DFT (r2SCAN) gives Zn2Mn2Nb2O9 (P-3c1, no. 165) a V/N of 11 Å³/atom. As measured, Zn2Mn2Nb2O9 (P3c1) has a volume of 11.46 Å³/atom (diffraction).

DFT (r2SCAN) predicts that Nb5Co (Cmmm) has a V/N of 17 Å³/atom.

r2SCAN+rVV10 gives SnO (Cmcm) a V/N of 18 Å³/atom. Experimentally, SnO (P4/nmm) has a volume of 17.48 Å³/atom (diffraction).

DFT (r2SCAN) gives TaVC2 (R-3m, no. 166) a V/N of 10 Å³/atom.

DFT (PBEsol) predicts that Sr2Ag3In (Cm, no. 8) has a V/N of 26 Å³/atom.

HSEsol gives SrMg7Cd24Te32 (Fmm2, no. 42) a V/N of 34 Å³/atom.

DFT (r2SCAN) predicts that B1 lanthanum monosulfide has a V/N of 26 Å³/atom. Measurements on it find a volume of 24.24 Å³/atom (diffraction).

DFT (r2SCAN) gives Ca2P2S6 (C2/m, no. 12) a V/N of 25 Å³/atom.

DFT (r2SCAN) gives Ti3RhC2 (P63/mmc) a V/N of 12 Å³/atom.

DFT (r2SCAN) gives Li10Mg4O9 (P42/nmc) a V/N of 9 Å³/atom.

r2SCAN+rVV10 gives Mg2TeSe (R3m, no. 160) a V/N of 30 Å³/atom.

DFT (r2SCAN) gives VNi5Cu2 (I4/mmm) a V/N of 11 Å³/atom.

DFT (r2SCAN) predicts that NaBa16Cu31O32 (C2/m, no. 12) has a V/N of 17 Å³/atom.

DFT (r2SCAN) predicts that BaEuO2 (R-3m, no. 166) has a V/N of 18 Å³/atom.

DFT (LDA) gives LaPdIn2 (Cmcm, no. 63) a V/N of 22 Å³/atom. When it is measured, the volume is 23.24 Å³/atom (diffraction).

r2SCAN+rVV10 gives CaGdMg2 (P4/mmm, no. 123) a V/N of 29 Å³/atom.